At the DFT-r2SCAN level, Li2PbIn [Fm-3m, No. 225] shows a volume of 20.6 Å³ per atom. According to PET-OMat-S+D3(BJ) (machine-learned potential), ordered GaTe0.75S0.25 [P3m1, No. 156] has a volume of 27.8 Å³ per atom. At the SevenNet-0 (machine-learned potential) level, ordered Mg0.25Zn0.75O [P3m1, No. 156] shows a volume of 12.4 Å³ per atom. According to DFT-PBEsol, BaPbHf2O6 [Pmm2] (+1.6% uniaxial strain along [001]) has a volume of 14.3 Å³ per atom. At the DFT-r2SCAN level, RbLaS2 [R-3m, No. 166] (-2.4% biaxial strain in the (10-10) plane) shows a volume of 29.9 Å³ per atom. As measured, unstrained RbLaS2 (R-3m) has a volume of 30.54 Å³/atom (293 K, diffraction). At the PET-MAD-S 1.6 (machine-learned potential) level, ordered Sn0.75Si0.25O2 [P2/m, No. 10] (at 10 GPa) shows a volume of 10.5 Å³ per atom. At the DFT-PBEsol level, ordered Cd0.5Zn0.5Te [R3m, No. 160] shows a volume of 31.1 Å³ per atom. According to DFT-PBEsol, PtPdNi2Ge4 [Pm, No. 6] has a volume of 14.6 Å³ per atom. According to DFT-PBE, Y166 [P6/mmm, No. 191] (-1.2% uniaxial strain along [0001]) has a volume of 17.7 Å³ per atom. According to MACE-MPA-0 (machine-learned potential), Sr2HfRuO6 [C2/m] (+3% biaxial strain in the (001) plane) has a volume of 13.7 Å³ per atom. According to DFT-PBE, Li2AuGe [F-43m, No. 216] (+0.8% uniaxial strain along [001]) has a volume of 15.4 Å³ per atom. When unstrained Li2AuGe (F-43m) is measured, the volume is 14.68 Å³/atom (diffraction). At the MACE-MPA-0+D3(BJ) (machine-learned potential) level, Mg7SiN6 [Ibam] shows a volume of 11.1 Å³ per atom. At the DFT-PBE level, wurtzite InAs [P63mc] shows a volume of 29.6 Å³ per atom. In experiments on InAs (F-43m), the volume is 27.79 Å³/atom (diffraction). According to PET-OMAD-S (machine-learned potential), B6Sb [R-3m, No. 166] has a volume of 10.2 Å³ per atom. At the DFT-PBE level, B2 W0.5Mo0.5 (-3% uniaxial strain along [111]) shows a volume of 15.8 Å³ per atom. At the DFT-PBE level, ordered Ge1.5Si1.5N4 [Pm, No. 6] (+3% uniaxial strain along [100]) shows a volume of 11.8 Å³ per atom. According to rev-vdW-DF2, ordered GeS0.25Se0.75 [Pm, No. 6] (-1.6% biaxial strain in the (001) plane) has a volume of 22.2 Å³ per atom. According to Stillinger-Weber (force field), Cd3HgS2Se2 [Pmm2, No. 25] (+0.75% biaxial strain in the (100) plane) has a volume of 26.6 Å³ per atom. According to DFT-PBEsol, AlWN2 [P-3m1, No. 164] has a volume of 9.2 Å³ per atom. According to DFT-PBE, MgCdZnO3 [Imm2] (+3% uniaxial strain along [100]) has a volume of 13.8 Å³ per atom. According to DFT-PBEsol, europium telluride [Fm-3m, No. 225] (+1% uniaxial strain along [111]) has a volume of 32.5 Å³ per atom. Experimentally, unstrained EuTe (Fm-3m) has a volume of 35.68 Å³/atom (diffraction). According to DFT-PBEsol, Ba2TiPbO6 [Fm-3m, No. 225] (-1.2% biaxial strain in the (001) plane) has a volume of 13.8 Å³ per atom. At the PET-OMat-S (machine-learned potential) level, W2ReO9 [Cmmm] shows a volume of 15.5 Å³ per atom. According to PET-MAD-S 1.6 (machine-learned potential), ordered Cd0.5Zn0.5O [Cm, No. 8] (+1% uniaxial strain along [010]) has a volume of 13.8 Å³ per atom.